Q: What does r2SCAN give for cubic In₃BN₄ in #215 (pressure: 6 GPa)?
A: The unit-cell parameter a is 4.592 angstrom, the crystal density is 7.052 g/cc, the nearest-neighbor distance averaged over all atoms is 1.816 angstrom, the shortest center-to-vertex distance in the B coordination polyhedron is 1.623 angstrom, the longest B bond length in the first coordination shell is 1.623 angstrom and the relative volume change is -3.125 %.

When unstrained InSe (rhombohedral, R3m) is measured, a = 4.005, c = 24.96 Å (X-ray diffraction) and the density is 5.53 g/cm³.
Q: What does r2SCAN+D3(BJ) give for γ-indium monoselenide (-2% biaxial strain parallel to (0001))?
A: The unit-cell parameter a is 3.943 angstrom, the lattice parameter c is 25.68 angstrom, the crystal density is 5.586 g/cc, the nearest-neighbor distance averaged over all atoms is 2.626 angstrom, the shortest center-to-vertex distance in the In coordination polyhedron is 2.626 angstrom and the longest In bond length in the first coordination shell is 2.782 angstrom.

Q: What does r2SCAN give for cubic Fr₂PdH₆ (francium palladium hydride) in #225 (pressure: 3 GPa)?
A: The unit-cell parameter a is 8.694 angstrom, the crystal density is 5.645 g/cc, the nearest-neighbor distance averaged over all atoms is 1.957 angstrom, the shortest center-to-vertex distance in the H coordination polyhedron is 1.623 angstrom, the longest H bond length in the first coordination shell is 1.623 angstrom and the relative volume change is -14.90 %.

As measured, BeSe (F-43m) has a = 5.137 Å and a density of 4.315 g/cm³ (sphalerite).
Task: estimate the r2SCAN result for B3 beryllium selenide.
Answer: unit-cell parameter a 5.162 angstrom, crystal density 4.248 g/cc, nearest-neighbor distance averaged over all atoms 2.235 angstrom, shortest center-to-vertex distance in the Be coordination polyhedron 2.235 angstrom and longest Be bond length in the first coordination shell 2.235 angstrom